Computed values

r²SCAN run on tetragonal CaPb (P4/mmm) finished: V/N = 29.4 A^3/atom
r²SCAN run on tetragonal Li2CuS2 (P-4m2) finished: V/N = 15.9 A^3/atom
PBEsol run on Tl2Hg3S4 (R3m) finished: V/N = 26.5 A^3/atom [lab value: Tl2Hg3S4 (C2/c): volume = 25.07 Å³/atom (293 K, diffraction)]
r2SCAN+rVV10 run on Ta3WSe4S4 (R3m) finished: V/N = 20.6 A^3/atom
r2SCAN+rVV10 run on monoclinic ScTi3N5 (Cm) finished: V/N = 10.8 A^3/atom
PBE run on orthorhombic Na2TiCl4 (Pbam) finished: V/N = 23.0 A^3/atom [lab value: volume = 22.92 Å³/atom (diffraction)]
r²SCAN run on Ti5Mo5Ge2B4 (Cm) finished: V/N = 13.0 A^3/atom
r²SCAN run on orthorhombic ScPtGa4 (Cmcm) finished: V/N = 17.2 A^3/atom